crystal; symmetry; case; functional; remark; result; observed
CdZn2O3; Cm; uniaxially strained by +2% along [010]; HSE06@PBE; -; theoretical lowest direct band-gap energy E_dir 1.750 eV; -
In2AlN3; P-3m1; -; PET-OMat-S (machine-learned potential); -; stiffness matrix element C44 100.7 GPa; -
Ga4SeS3; P3m1; -0.75% biaxial strain in the (0001) plane; DFT-PBE; -; theoretical lowest direct band-gap energy E_dir 1.505 eV; -
Sr4In2PN; Amm2; uniaxially strained by +1% along [100]; PET-OMAD-S (machine-learned potential); -; "energy difference ΔE with respect to the unstrained lattice 0.502 meV/atom; uniaxial stress (+ tensile, − compressive) 0.554 GPa"; -
ordered MnP0.5As0.5; Pmc21; ε_biax = +1.5% in the (001) plane; DFT-PBE; -; "DOS within ~0.2 eV of EF 0.496 states/eV per atom; spin polarization near the Fermi level -51.50 %; maximum local spin moment 1.758 μB; energy difference ΔE with respect to the unstrained lattice 4.611 meV/atom; avg. in-plane stress (+ = tension) 3.904 GPa"; -
ordered Cd0.5Hg0.5Cl2; C2/m; -; PET-OMAD-S+D3(BJ) (machine-learned potential); -; "Voigt–Reuss–Hill shear modulus 10.15 GPa; polycrystalline Young's modulus (Hill) 26.81 GPa"; -
rocksalt MgTe; -; -; DFT-PBE; -; me* 0.21 mₑ; -
LiFe2AgO6; R32; -; PET-OMat-S (machine-learned potential); -; frequency of the lowest Γ-point optical mode (negative values denote imaginary frequencies) -121.5 cm-1; -
LaYSc2O6; P4/mmm; -; MACE-MPA-0 (machine-learned potential); without LO-TO splitting; top zone-centre optical mode 796 cm-1; -
Hg5SSe2Te2; R3m; -; PET-OMAD-S (machine-learned potential); -; ΔHf -0.15 eV atom⁻¹; -
CoPt2NiSi4; Pm; ε_biax = -2% in the (010) plane; DFT-PBEsol; -; volume 13.0 A^3/atom; -
Pd3Ni3GeSi2; P-6; under biaxial strain of +2.4% in the (0001) plane, other dimensions fixed; DFT-PBEsol; -; "DOS within ~0.2 eV of EF 0.257 states/eV per atom; energy difference ΔE with respect to the unstrained lattice 18.00 meV/atom; avg. in-plane stress (+ = tension) 9.078 GPa"; -
Li2FeSi2O6; C2/c; -; DFT-r2SCAN; -; net magnetic moment μ 0.36 Bohr magnetons per atom; -
LiAgCl2; R-3m; -0.8% uniaxial strain along [1-100]; optB88-vdW; -; frequency of the lowest Γ-point optical mode (negative values denote imaginary frequencies) 81.06 cm-1; -
Co2AgCu3; Pm; -; DFT (LDA); -; net magnetic moment μ 0.47 Bohr magnetons per atom; -
PbHgSSe; P63mc; -; DFT-PBEsol; doubtful; me* 0.09 mₑ; -
CoPtSi2; Pm; -; DFT-PBEsol; -; theoretical Eg 0.00 eV; -
CuBiCl4; C2/m; -; B3LYP; -; theoretical lowest direct band-gap energy E_dir 2.007 eV; -
Li3SrAlTe4; P-43m; -; DFT-PBE; -; total (electronic + ionic) dielectric constant 9.4; -
Ti2P3I3; Pm; on the lattice of Hf2P3I3; MS2; doubtful; DOS within ~0.2 eV of EF 0.307 states/eV per atom; -
ordered MnS0.5Se0.5; P3m1; -; DFT-PBE; not the ground state; theoretical Eg 0.00 eV; -
Hf2TiVO8; Cm; ε_biax = +1% in the (100) plane; SevenNet-0 (machine-learned potential); -; volume 13.5 A^3/atom; -
rutile NiF2; P42/mnm; -; PBE+U; -; volume 11.8 A^3/atom; volume 11.11 Å³/atom (diffraction)
ordered AlIn0.5Ga0.5Se3; R3; -; MACE-MPA-0 (machine-learned potential); -; bulk modulus K 63 GPa; -
ordered MoS1.5Se0.5; P3m1; -; GLLB-SC; -; harmonic mean of the directional hole effective masses 0.793 mₑ; -
Sr2SO; P4/mmm; -; DFT-r2SCAN; -; ΔHf -2.49 eV atom⁻¹; -
Zn4Ta2O9; P-3c1; under biaxial strain of -1.5% in the (0001) plane, other dimensions fixed; DFT (LDA); -; "harmonic mean of the directional hole effective masses 1.445 mₑ; energy difference ΔE with respect to the unstrained lattice 7.861 meV/atom; avg. in-plane stress (+ = tension) -7.679 GPa"; -
MnVO3; R-3; at a pressure of 6 GPa; DFT-PBE; doubtful; "DOS within ~0.2 eV of EF 0.384 states/eV per atom; spin polarization near the Fermi level -62.07 %"; -
GaB3N3P; Pmm2; at a pressure of 2 GPa; rev-vdW-DF2; -; "unit cell dimension a 2.806 Å; cell length b 6.277 Å; c-axis length 5.060 Å; volumetric mass density 3.263 g/cc; avg. NN distance rNN 1.549 Å; distance from phosphorus to the closest atom in its first coordination shell 1.778 Å"; -
EuO; Fm-3m; -; DFT (LDA); -; net magnetic moment μ 3.45 Bohr magnetons per atom; saturation moment per atom 3.4 μB (rock-salt)
trigonal Se; P3221; -; AM05; without LO-TO splitting; top zone-centre optical mode 212 cm-1; highest zone-centre phonon 233 cm⁻¹ (trigonal, vibrational spectroscopy)
rock-salt NbC; Fm-3m; -3% biaxial strain in the (111) plane; MACE-MPA-0 (machine-learned potential); -; frequency of the lowest Γ-point optical mode (negative values denote imaginary frequencies) 465.2 cm-1; -